{"formula": "tetragonal CsSnBr3", "xc": "r2SCAN meta-GGA", "theoretical direct gap Eg,dir [eV]": 0.826}
{"formula": "WPt6Zn", "sg": "No. 123", "xc": "SCAN", "near-Fermi-level density of states (DOS, window half-width ≈ 0.2 eV) [states/eV per atom]": 0.513}
{"formula": "CoPtAl2", "sg": "No. 4", "case": "under uniaxial strain of -1.5% in the [100] direction", "xc": "HSE06 hybrid DFT", "remark": "doubtful", "strain-induced change in total energy [meV atom⁻¹]": 2.415, "applied uniaxial stress (σ > 0 for tension) [GPa]": -3.800}
{"formula": "GdCuO3", "sg": "No. 167", "xc": "HSE06 hybrid DFT", "remark": "doubtful: it includes the strain energy of another functional's geometry", "enthalpy of formation [eV per atom]": -1.82}
{"formula": "AgIn2Bi", "sg": "No. 160", "xc": "r2SCAN meta-GGA", "enthalpy of formation [eV per atom]": 0.05}
{"formula": "α-Cr", "case": "(001) plane strained biaxially by -1%", "xc": "PET-MAD-S 1.6 (machine-learned potential)", "cell volume per atom [A^3/atom]": 11.2, "lab value": "unstrained Cr (Im-3m): volume = 11.99 Å³/atom (diffraction)"}
{"formula": "Fe2PtAu3Ir2", "sg": "No. 47", "case": "(010) plane strained biaxially by +0.8%", "xc": "GGA-PBEsol", "longest Au–neighbour distance in the first coordination sphere [Å]": 2.787, "strain along the (010) plane normal [%]": -1.039}
{"formula": "Hf2Zr2Pt3Au", "sg": "No. 25", "xc": "HSE06 hybrid DFT", "theoretical E_gap [eV]": 0.00}
{"formula": "TiSn3S4Se4", "sg": "No. 6", "case": "under uniaxial strain of -3% in the [010] direction", "xc": "r²SCAN+rVV10", "a-axis length [Å]": 6.504, "cell parameter along the b axis [Å]": 3.571, "lattice constant c [Å]": 12.29, "ρ_calc [g/cm3]": 4.933, "average nearest-neighbor distance ⟨dNN⟩ [Å]": 2.554, "shortest Ti–X distance (X in the first shell) [Å]": 2.407}
{"formula": "InAl2As3", "sg": "No. 44", "case": "under uniaxial strain of +1% in the [001] direction", "xc": "r2SCAN meta-GGA", "direction-averaged hole mass mh (harmonic mean) [m_0]": 0.225, "strain-induced change in total energy [meV atom⁻¹]": 0.545, "applied uniaxial stress (σ > 0 for tension) [GPa]": 0.719}
{"formula": "CeIn2", "sg": "No. 65", "xc": "GGA-PBEsol", "G_VRH [GPa]": 39.87, "polycrystalline Young's modulus (Hill) [GPa]": 98.38, "maximum spin magnetic moment on a single atom [Bohr magnetons]": 0.814, "Hill-averaged Poisson ratio": 0.234, "speed of sound (longitudinal, polycrystalline) [km s⁻¹]": 3.772, "transverse sound velocity vt of the polycrystalline aggregate [km s⁻¹]": 2.223}
{"formula": "RbSbV2O6", "sg": "No. 121", "xc": "DFT-LDA", "near-Fermi-level density of states (DOS, window half-width ≈ 0.2 eV) [states/eV per atom]": 0.439, "spin polarisation in the vicinity of the Fermi level [%]": 0.54, "maximum spin magnetic moment on a single atom [Bohr magnetons]": 0.274}
{"formula": "KMgSbBr2Cl4", "sg": "No. 5", "xc": "M05", "theoretical E_gap [eV]": 5.05}
{"formula": "In2Ga3AlAs6", "sg": "C222", "xc": "TM", "cell volume per atom [A^3/atom]": 24.3}
{"formula": "HfAl2Ga6", "sg": "No. 191", "xc": "SevenNet-0 (machine-learned potential)", "remark": "without LO-TO splitting", "top zone-centre optical mode [1/cm]": 160}
{"formula": "ordered Mg0.5Zn0.5CuO2", "sg": "No. 25", "case": "Pmm2 ordered phase, 67% dissimilar pairs", "xc": "r2SCAN meta-GGA", "cell volume per atom [A^3/atom]": 10.8}